crystal & symmetry & case & method & remark & result & expt. \\
\hline
layered LCO & R$\bar{3}$m & - & optB88-vdW & - & elastic constant C$_{33}$ 226 GPa; elastic constant C$_{44}$ 60.4 GPa; elastic constant C$_{66}$ 128 GPa & - \\
NaBa$_{2}$Cu$_{3}$S$_{5}$ (sodium barium copper sulfide) & C2/m & - & rVV10 & - & formation energy per atom -1.07 eV per atom & - \\
scheelite-type barium tungstate & I4$_{1}$/a & - & RPBE & - & high-frequency dielectric constant 3.22 & - \\
zinc-blende CdTe & F-43m & - & MS2 & - & shear modulus of a randomly oriented polycrystal 14.0 GPa; Young's modulus of a randomly oriented polycrystal 37.6 GPa; Poisson coefficient ν in the isotropic approximation 0.344; elastic constant C$_{11}$ 51.5 GPa; elastic constant C$_{12}$ 34.6 GPa; elastic constant C$_{13}$ 34.6 GPa & shear modulus = 14.2 GPa, Young's modulus = 36.5 GPa (polycrystal, 298 K, hot-pressed Irtran), Poisson's ratio = 0.41 (zincblende), C11 = 53.51 GPa (zincblende, 298 K), C12 = 37.4 GPa (293 K) \\
C15 HoIr$_{2}$ & - & - & PBE0 & - & formation energy per atom -0.91 eV per atom & - \\
fluorite-type strontium chloride & - & - & DFT (r2SCAN) & - & lattice parameter a 6.992 angstrom & a = 6.977 Å (fluorite type) \\
SbF3 & Ama2 & - & r2SCAN, corrected for spin-orbit coupling & - & formation energy per atom -2.47 eV per atom & formation enthalpy = -217.2 kcal/mol (298 K) \\
L21 Ni$_{2}$VGa & - & - & r2SCAN-L & - & lattice parameter a 5.770 angstrom & a = 5.806 Å (diffraction) \\
nickel(II) sulfate (NiSO$_{4}$) & Cmcm & - & BEEF-vdW & - & spin moment at the Ni site 1.61 μ_B & ordered moment = 2.1 μB (CrVO4 type, for Ni, neutron diffraction) \\
zinc blende ZnTe & - & geometry: r2SCAN-rVV10 & hybrid DFT (HSE06) & on the structure from r²SCAN+rVV10 & high-frequency dielectric constant 7.33 & electronic permittivity = 7.3 (cubic, 300 K) \\
chromium monosilicide (CrSi) & P2$_{1}$3 & - & r2SCANh & - & spin moment at the Cr site 2.75 μ_B & - \\
orthorhombic tantalum(V) nitride & - & - & revTPSS & - & lattice parameter a 3.905 angstrom; b-axis length 10.239 angstrom; cell length c 10.269 angstrom & a = 3.893, b = 10.264, c = 10.264 Å (diffraction, on the paper's own axes) \\
wurtzite aluminum nitride & P6$_{3}$mc & - & r2SCANh & the highest of several in any direction & wavenumber of the LO mode at the zone centre 937 1/cm & zone-centre LO phonon = 916 cm⁻¹ (single crystal, 298 K, E1, Raman spectroscopy) \\
monoclinic gallium(III) selenide & - & - & revTPSS & - & cell volume per atom 25.1 Å³ per atom & volume = 24.56 Å³/atom (diffraction) \\
Sr$_{2}$SnS$_{3}$F$_{2}$ & Pnma & - & rev-vdW-DF2 & - & computed electronic band gap 1.92 eV & Sr2SnS3F2 (orthorhombic): band gap = 3.06 eV \\
hcp Ho & P63/mmc & - & optB88-vdW & - & K$_{0}$ 44 GPa & bulk modulus = 39.7 GPa (298 K, isothermal) \\
ZnAl2O4 spinel & Fd-3m & - & DFT-PBEsol & - & lattice parameter a 8.093 angstrom & a = 8.091 Å (normal spinel, powder X-ray diffraction) \\
corundum (aluminum oxide) & - & - & r2SCAN0 & - & lattice parameter a 4.726 angstrom; cell length c 12.909 angstrom & a = 4.758, c = 12.991 Å (sapphire, 298 K) \\
Fe$_{4}$O$_{5}$ (iron oxide) & Cmcm & - & r2SCAN0 & - & formation energy per atom -1.89 eV per atom & - \\
alpha-bismuth(III) oxide & - & - & r2SCAN+D3 & - & lattice parameter a 5.858 angstrom; b-axis length 8.103 angstrom; cell length c 7.463 angstrom; angle between the a and c axes 112.80 degrees & a = 5.849, b = 8.164, c = 7.504 Å (alpha, monoclinic, 300 K, synchrotron powder XRD, on the paper's own axes) \\
iridium diselenide (IrSe$_{2}$) & Pnma & - & DFT (r2SCAN) & - & lattice parameter a 21.139 angstrom; b-axis length 3.761 angstrom; cell length c 5.979 angstrom & a = 20.94, b = 3.74, c = 5.93 Å (diffraction, on the paper's own axes) \\
chalcopyrite cadmium tin arsenide & - & - & SCAN & - & K$_{0}$ 55 GPa & - \\
rhombohedral Sb & R-3m & - & r2SCAN0 & - & cell volume per atom 31.5 Å³ per atom & volume = 29.96 Å³/atom (4 K, diffraction) \\
D022 TaPd3 & I4/mmm & - & DFT (r2SCAN) & - & formation energy per atom -0.48 eV per atom & formation enthalpy = -144.4 kJ/mol (direct synthesis calorimetry at 1473 K) \\
defect chalcopyrite HgIn$_{2}$Te$_{4}$ & I$\bar{4}$ & geometry: r2SCAN-rVV10 & DD-r2SCANH with spin-orbit coupling & - & computed electronic band gap 1.15 eV & band gap = 0.86 eV \\
perovskite potassium magnesium fluoride & - & - & DFT-PBE & - & formation energy per atom -3.27 eV per atom & - \\
BaMnF4 & Cmc21 & - & BLYP & - & elastic constant C$_{33}$ 69.2 GPa; elastic constant C$_{44}$ 15.1 GPa; elastic constant C$_{66}$ 18.6 GPa & - \\
hexagonal Ce$_{3}$Al & - & - & MS2 & - & magnetic moment 0.76 μ_B/atom & - \\
chalcopyrite silver gallium telluride & - & - & BEEF-vdW & - & lattice parameter a 6.502 angstrom; cell length c 12.361 angstrom & a = 6.288, c = 11.94 Å \\
perovskite KNiF3 & Pm-3m & - & PBE+D3 & - & formation energy per atom -2.23 eV per atom & - \\
hexagonal yttrium disilicide & - & - & BEEF-vdW & - & formation energy per atom -0.50 eV per atom & - \\
hexagonal lanthana & P$\bar{3}$m1 & - & HSE06, Reuss's bound, as under hydrostatic pressure & - & K$_{0}$ 117 GPa & bulk modulus = 102 GPa (powder, high-pressure X-ray diffraction) \\